formula	symmetry	system	theory	remark	result	experimental value
orthorhombic Al1 Au4 Ga7	Amm2, #38	-	PET-OMat-S (machine-learned potential)	-	min. optical phonon freq. at Γ (imag. as negative) 38.44 cm^-1	-
cubic Mg4 O8 Si1 Sn1	F4̄3m, #216	-	DFT-PBEsol	-	min. optical phonon freq. at Γ (imag. as negative) 162.9 cm^-1; average high-frequency dielectric constant 3.394; static refractive index n(0) averaged over directions 1.842; birefringence (ne − no) 0.000	-
TiSi3O8	I-42d	I-4 order	MACE-MPA-0 (machine-learned potential)	-	atomic volume 18.8 A^3/atom	-
monoclinic Br4 Sn1	P2₁/c, #14	[010], [001] shear strain component = +2.25%	DFT (LDA)	doubtful	hole conductivity effective mass (directional harmonic mean) 1.325 m_e	-
wurtzite AlP	-	-2.4% (112̄0) biaxial strain	DFT-r2SCAN	without LO-TO splitting	highest phonon wavenumber at q = 0 (without LO–TO splitting) 455 cm^-1	-
cubic Hf1 V2 Zr3	Fd3̄m, #227	-	DFT-PBE	-	magnetization M 0.00 μB/atom	-
tetragonal C2 F1 V3	P4̄m2, #115	lattice fixed to that of Ti₃C₂F	DFT-PBE	-	magnetization M 0.33 μB/atom	-
monoclinic Hf1 O8 V3	C2/m, #12	lattice fixed to that of HfNb₃O₈	DFT-PBEsol	-	mean nearest-neighbour (NN) spacing 1.964 Å; average distance from the V site to its 6 nearest neighbors 2.013 Å	-
monoclinic Cu1 Mn1 Se7 V2	C2, #5	lattice fixed to that of CuMnV₂S₇	DFT-PBEsol	-	computed E_gap 0.00 eV	-
monoclinic Hf1 O4 Zr1	P2₁/c, #14	-	HSE06@PBE	-	computed minimum direct band gap 5.612 eV	-
rhombohedral Li1 O3 P1	R3̄c, #167	-	mBJ	-	computed E_gap 6.40 eV	-
hexagonal Ga1 In1 S1 Se1	P6̄m2, #187	-2% [0001] uniaxial strain	PBE+D3(BJ)	-	min. optical phonon freq. at Γ (imag. as negative) 22.81 cm^-1	-
ScAlO3	Cm	-1.5% biaxial strain in the (100) plane	DFT-PBEsol	-	computed minimum direct band gap 4.140 eV	-
monoclinic C4 Mo1 Ta2 V1	C2/m, #12	+2% (001) biaxial strain	DFT-r2SCAN	-	distance from carbon to the furthest atom in its first coordination sphere 2.246 Å; relative change in the (001) interplanar spacing -1.153 %	-
monoclinic Al2 Ga1 La1 Sb4	Cm, #8	-	DFT-PBE	-	DOS within ~0.2 eV of EF 0.098 states/eV per atom	-
orthorhombic Ge2 S1 Se1	Pmm2, #25	-	PET-OMAD-S (machine-learned potential)	-	min. optical phonon freq. at Γ (imag. as negative) -89.20 cm^-1	-
BaSrTi2O6	Imm2	-1.2% uniaxial strain along [100]	DFT-PBEsol	-	length of lattice vector a 5.522 Å; b lattice parameter 7.885 Å; unit-cell parameter c 5.606 Å; ρ_calc 5.669 g/cc; mean nearest-neighbour (NN) spacing 2.071 Å; shortest bond length from Ti to its first coordination sphere 1.886 Å	-
monoclinic F2 Li1 O1 V1	C2/c, #15	-	DFT-r2SCAN	-	largest atomic spin magnetic moment 1.860 μ_B	-
hexagonal C1 Na6 S1	P6̄m2, #187	-	MACE-MPA-0 (machine-learned potential)	-	Hill shear modulus 5.12 GPa; Young's modulus E in the Hill approximation 14.17 GPa; C11 32.36 GPa; C12 28.65 GPa; C13 10.68 GPa; C33 26.14 GPa	-
rhombohedral Fe1 La2 O6 Sc1	R3̄, #148	at p = 20 GPa	DFT-r2SCAN	-	length of lattice vector a 5.449 Å; unit-cell parameter c 12.93 Å; ρ_calc 7.111 g/cc; mean nearest-neighbour (NN) spacing 1.986 Å; shortest bond length from La to its first coordination sphere 2.386 Å; distance from lanthanum to the furthest atom in its first coordination sphere 2.723 Å	-
trigonal Mo1 N2 W1	P3̄m1, #164	-1% (101̄0) biaxial strain	DFT-PBEsol	-	unit-cell parameter c 5.639 Å; ρ_calc 13.07 g/cc; mean nearest-neighbour (NN) spacing 2.155 Å; shortest bond length from Mo to its first coordination sphere 2.160 Å; distance from molybdenum to the furthest atom in its first coordination sphere 2.164 Å; relative change in the (101̄0) interplanar spacing 0.844 %	-
monoclinic As3 Co1 Na1 O9	Cc, #9	-	PBE+U	-	magnetization M 0.21 μB/atom	-
cubic B1 P1	F4̄3m, #216	lattice fixed to that of BAs	PBE+D3(BJ)	-	computed E_gap 1.49 eV	unstrained B1 P1 (F-43m): band gap = 2.0 eV (300 K)
rutile TiO₂	-	+1% (001) biaxial strain	GFN1-xTB (tight binding)	-	elastic strain energy 1.308 meV/atom; mean in-plane normal stress in the tension-positive convention 2.265 GPa	-
orthorhombic Co1 Ni3 Si4	Pmc2₁, #26	+0.8% (001) biaxial strain	GFN1-xTB (tight binding)	doubtful: it relaxed to a cell whose proportions differ from the given one's by over 8%	atomic volume 13.5 A^3/atom	-
tetragonal Al8 Lu1 Mn4	I4/mmm, #139	at p = 2 GPa	DFT-PBEsol	-	atomic volume 14.0 A^3/atom	-
trigonal Ca1 O3 Sr2	P3̄m1, #164	+1.2% (0001) biaxial strain	revPBE+D3	-	elastic strain energy 2.654 meV/atom; mean in-plane normal stress in the tension-positive convention 2.153 GPa	-
trigonal Mg1 S2 Se2 Zn3	P3m1, #156	+3% [11̄00] uniaxial strain	rSCAN	-	hole conductivity effective mass (directional harmonic mean) 0.471 m_e; elastic strain energy 4.616 meV/atom; uniaxial stress (tension positive) 2.270 GPa	-
Ca3WO6	P21/c	-	DFT-PBE	-	length of lattice vector a 5.582 Å; b lattice parameter 5.865 Å; unit-cell parameter c 9.809 Å; ρ_calc 5.019 g/cc; mean nearest-neighbour (NN) spacing 2.057 Å; lattice angle β of the conventional cell 124.5 deg	a = 5.546, b = 5.809 Å (powder X-ray diffraction, on the paper's own axes)
monoclinic Ba1 F6 Li1 Mn1	Cc, #9	-	DFT-r2SCAN	-	magnetization M 0.44 μB/atom	-
Pt1 S2 Se2 Zr1	-	two-dimensional (2D) nanosheet, biaxially strained in plane by +3.2%	DFT-PBEsol	-	hole conductivity effective mass (directional harmonic mean) 0.686 m_e; elastic strain energy 18.45 meV/atom; mean normal membrane stress (tension positive) 2.467 N/m	-
trigonal S1 Te1 Zn2	P3m1, #156	38% unlike-species pairs, P3m1 ordering	Stillinger-Weber (force field)	-	atomic volume 24.2 A^3/atom	-